DFT results

* C6H10Cl4N4Sn in P-1, at 2 GPa: HSE06+D3 calculated energy band gap 2.34 eV
* Cs4Au2PAs in Amm2: DFT-HSE06 calculated energy band gap 1.46 eV
* Ti3Fe2Pt in P4/mmm: DFT-HSE06 calculated energy band gap 0.00 eV
* V2MoS8 in Cmm2, at 0.5 GPa: PBEsol+DMFT calculated energy band gap 0.00 eV
* Cs2AgAuS2 in P-6m2, P-6m2 order with 50% unlike pairs: HISS+SOC calculated energy band gap 1.06 eV
* LaPt4NiGa2 in R-3m: vdW-DF2 calculated energy band gap 0.00 eV
* lithium niobate-type TiFeO3: PBEsol+DMFT calculated energy band gap 1.80 eV
* YMoN3 in Ama2: DFT-HSE06 calculated energy band gap 1.99 eV
* C4N5S3 in P-1, at 1 GPa: r2SCAN+D3(BJ) calculated energy band gap 0.00 eV
* Al2GeS in I-42d: mBJ calculated energy band gap 1.79 eV
* Ba3Au2Zn2P4 in P-3m1: v2-sregTM calculated energy band gap 0.00 eV
* ordered GaSe0.5S0.5 in P2/m: PBE0 calculated energy band gap 2.73 eV
* ErPdAs in F-43m, on the lattice of ErPdSb: MS-B86bl calculated energy band gap 0.00 eV
* GeSi5 in R32: DFT-PBEsol calculated energy band gap 0.29 eV
* Sc2Al2GaN5 in R-3m: PBEsol0 calculated energy band gap 3.09 eV
* Na3Cu3As2Se2S6 in P1: B3LYP calculated energy band gap 2.11 eV
* YbI2 in Pnnm, +1.8% shear strain between [001] and [100]: r2SCANh (remark: 4f levels left out) calculated energy band gap 4.71 eV
* Co3Pt5 in Cmmm, no spin: DFT-PBEsol calculated energy band gap 0.00 eV
* Ta2TiBi in Cmcm: DFT-PBEsol calculated energy band gap 0.00 eV
* Co6Sn5Al in Cmmm, +2.4% biaxial strain in the (010) plane: PBEsol+DMFT calculated energy band gap 0.00 eV
* Ta4SnC2As in P-6m2: DFT-HSE06 calculated energy band gap 0.00 eV
* InGaS3 in P61, at 1.5 GPa: DFT-HSE06 calculated energy band gap 3.33 eV; vs experiment: InGaS3 (P61) at ambient pressure: band gap 2.73 eV (imaging spectroscopic ellipsometry)
* Co4PtNi in P-6m2: PBEsol+DMFT calculated energy band gap 0.00 eV
* B6NSb5 in Pmm2: DFT (LDA) calculated energy band gap 0.00 eV
* V2Hf2S5Se3 in Pm: HLE17 calculated energy band gap 0.00 eV
* cubic CoGe, -2.4% biaxial strain in the (001) plane: DFT-HSE06 calculated energy band gap 0.00 eV; vs experiment: unstrained CoGe (P213): band gap 0 eV (metallic, no gap)
* kotulskite (PdTe) in P63/mmc: SCAN calculated energy band gap 0.00 eV; vs experiment: band gap 0 eV (NiAs type, a metal, no gap)
* Au6GeSO8 in I41/amd: DFT-PBEsol calculated energy band gap 0.00 eV
* PdPb3 in Pmmn: OFR2 calculated energy band gap 0.00 eV
* VAgCd2 in P4/mmm: DFT (LDA) calculated energy band gap 0.00 eV
* Ba2AgB2O6 in C2/m: DFT-PBEsol calculated energy band gap 0.00 eV
* Ni5Sn in C2/m: DFT-r2SCAN calculated energy band gap 0.00 eV